Computed values

| Compound | Space group | System | experiment | Theory | Remark | Result |
|---|---|---|---|---|---|---|
| rock-salt zinc telluride | Fm-3m | - | ZnTe (F-43m): highest zone-centre phonon 176.8 cm⁻¹ (inelastic neutron scattering at room temperature) | PBEsol | without LO-TO splitting | highest Γ-point phonon frequency 84 cm^-1 |
| TaTe2 | P63/mmc | - | - | PBE | - | density of states N(E) averaged over approximately EF ± 0.2 eV 0.925 states/eV per atom |
| tetragonal Ba2BiTaO6 | P4/mmm | at 4 GPa | - | PET-OMat-S (machine-learned potential) | - | average volume per atom 15.8 Å³ per atom |
| tetragonal CdZn2S2Se | I-4m2 | ε_[100] = +1%, uniaxial | - | CHGNet 0.3.0 (machine-learned potential) | - | elastic strain energy 0.332 meV per atom; applied uniaxial stress (σ > 0 for tension) 0.444 GPa |
| NbHf3O8 | P2/m | - | - | PET-OMat-S (machine-learned potential) | - | polycrystalline shear modulus in the Voigt-Reuss-Hill approximation 89.40 GPa; isotropic Young's modulus in the Voigt–Reuss–Hill (VRH) scheme 234.4 GPa; Voigt-Reuss-Hill Poisson ratio ν_VRH 0.311; longitudinal wave speed cL in a polycrystal 6.271 km/s; transverse wave speed cT in a polycrystalline solid 3.284 km/s; θD from elastic constants 469.6 K |
| hexagonal Zr3Si3P8 | P-6 | at 5 GPa | - | PBE | - | density of states N(E) averaged over approximately EF ± 0.4 eV 0.364 states/eV per atom |
| tetragonal manganese dioxide | I4_1/amd | - | - | LDA | not the ground state; doubtful | density of states N(E) averaged over approximately EF ± 0.2 eV 0.335 states/eV per atom; electron spin polarization in an energy window around EF 36.24 % |
| HfZrTiN3 | P-3m1 | P-3m1 order with 0% unlike pairs | - | PET-OMAD-S (machine-learned potential) | - | average volume per atom 10.8 Å³ per atom |